Calculated properties

Task: estimate the HSE06 result for InNaSe2 in #122.
Answer: calculated energy band gap 2.4 eV

Task: estimate the SevenNet-l3i5 (machine-learned potential) result for Rb2K2CdBi2 in R-3m (+2% biaxial strain in the (10-10) plane).
Answer: strain energy 2.198 meV/atom and mean biaxial stress (tension positive) 0.332 GPa

Task: estimate the rVV10 result for ordered MoS0.5Se0.5Te in #160.
Answer: calculated energy band gap 0.4 eV

Task: estimate the HSE12 result for Mo5CrTa6 in #71 (+3% biaxial strain in the (010) plane, other dimensions held).
Answer: calculated energy band gap 0.0 eV

Task: estimate the rVV10 result for alpha-O in C2/m (+1% uniaxial strain along [010]) (remark: doubtful: a reported test of magnetic order or of stability may not show what is said of it).
Answer: total magnetic moment per atom 1.0 Bohr magnetons per atom

Task: estimate the v2-sregTM result for Ge2Sn2STe3 in P4mm.
Answer: median optical transition energy 1.518 eV

Q: What does PBEsol give for SnAl5Ru6 in #65?
A: The formation energy per atom is -0.5 eV per atom.

Q: What does HSE06 give for ordered Hg0.5Zn0.5Se0.5Te0.5 in #5 (P1 order with 67% unlike pairs)?
A: The average volume per atom is 29 A^3/atom.

Q: What does BLYP give for RuCs2F6 in #164?
A: The lowest zone-centre optic mode frequency (negative when imaginary) is 51.68 cm-1.

Q: What does MACE-MPA-0 (machine-learned potential) give for La2Sc4Bi2S in Cm?
A: The lowest zone-centre optic mode frequency (negative when imaginary) is 46.43 cm-1.

Q: What does GW (G0W0@r2SCAN) give for a nanosheet of InB3N2P2?
A: The calculated energy band gap is 2.3 eV.

In experiments on unstrained AsSe (amorphous), the optical gap is 1.55 eV (298 K, photon energy where absorption coefficient is about 8 cm-1, optical transmission).
Q: What does SCAN0 give for AsSe in #14 (-2% uniaxial strain along [010])?
A: The calculated energy band gap is 2.6 eV.

Q: What does r2SCAN give for PdSc3 in #63?
A: The average volume per atom is 22 A^3/atom.

Task: estimate the PET-OMat-S (machine-learned potential) result for MoLu3O in #167 (remark: without LO-TO splitting).
Answer: maximum zone-center phonon frequency (no LO-TO splitting) 336 cm-1

Q: What does SevenNet-0 (machine-learned potential) give for CoTaGe2 in #129?
A: The lowest zone-centre optic mode frequency (negative when imaginary) is 83.61 cm-1.

In the lab, CuYO2 (R-3m) shows a = 3.53, c = 17.13 Å (3-layer polytype, powder).
Q: What does PBEsol give for delafossite CuYO2 in #166?
A: The cell parameter a is 3.514 Å, the unit-cell parameter c is 16.89 Å, the volumetric mass density is 5.087 g/cc and the avg. NN distance r_NN is 1.917 Å.

Task: estimate the PET-OMat-S (machine-learned potential) result for Tl3Pu in #221.
Answer: G_VRH 19.91 GPa, Hill Young's modulus E_H 51.23 GPa, maximum zone-centre phonon frequency ω_max of the modelled cell 94.09 cm-1, Poisson's ratio (Hill) 0.287, longitudinal wave velocity of the polycrystalline aggregate 2.279 km/s and polycrystalline shear wave velocity 1.246 km/s

Task: estimate the r2SCAN result for ZrTeSe in P1 (P1 order with 58% unlike pairs) (remark: doubtful: it includes the strain energy of another functional's geometry).
Answer: formation energy per atom -1.2 eV per atom

Task: estimate the r2SCAN+D3(BJ) result for NbTiMoS6 in P3m1 (-2% biaxial strain in the (0001) plane).
Answer: average volume per atom 18 A^3/atom

Task: estimate the r2SCAN result for CsAsS3 in #71 (remark: doubtful).
Answer: hole conductivity effective mass (directional harmonic mean) 1.348 m_e

Task: estimate the rev-vdW-DF2 result for AsS2 in #12 (+2% uniaxial strain along [010]).
Answer: electron effective mass m* 0.43 m_e

As measured, Pu2O2S (P-3m1) has a volume of 18.13 Å³/atom (diffraction).
Task: estimate the r2SCAN result for Pu2O2S in #164.
Answer: average volume per atom 18 A^3/atom

Task: estimate the PBEsol result for Fe6NiCo in #65.
Answer: mean density of states in a window of roughly ±0.2 eV centred on E_F 1.014 states/eV per atom, spin polarization near E_F -3.37 % and maximum spin magnetic moment on a single atom 2.437 Bohr magnetons

Q: What does EV93 give for Co4VTi3 in #123?
A: The total magnetic moment per atom is 0.6 Bohr magnetons per atom.

Q: What does PET-OMAD-S (machine-learned potential) give for SnCuSb in #216?
A: The average volume per atom is 22 A^3/atom.

Task: estimate the r2SCAN+D3(BJ) result for As2SeS2O2 in #15.
Answer: electron effective mass m* 1.19 m_e

Task: estimate the r2SCAN result for CB4Cl6O in #160 (+3% shear strain between [0001] and [11-20]) (remark: doubtful: the result may have an error that comes from the set-up or the analysis).
Answer: electron effective mass m* 3.10 m_e

Q: What does r2SCAN give for YPdSb2 in P4/nmm?
A: The calculated energy band gap is 0.0 eV.

Q: What does PBEsol give for Al2Ga2BAs5 in #1 (P1 order with 53% unlike pairs) (remark: doubtful: it relaxed to a cell whose proportions differ from the given one's by over 8%)?
A: The average volume per atom is 21 A^3/atom.

When AlAgO2 (P63/mmc) is measured, the volume is 11.09 Å³/atom (diffraction).
Task: estimate the SOGGA11 result for AlAgO2 in #194.
Answer: average volume per atom 11 A^3/atom

Task: estimate the AM05+SOC result for NiCrMo2N in #123 (on the lattice of Mo2CrPtN).
Answer: mean density of states in a window of roughly ±0.2 eV centred on E_F 1.091 states/eV per atom, maximum spin magnetic moment on a single atom 0.700 Bohr magnetons and magnitude of the largest atomic orbital magnetic moment 0.011 Bohr magnetons

Q: What does HSE06 give for Li4HF3 in #221 (+1.5% uniaxial strain along [111]) (remark: doubtful: the differences between the cells may be largely numerical noise or rounding)?
A: The hole conductivity effective mass (directional harmonic mean) is 2.035 m_e.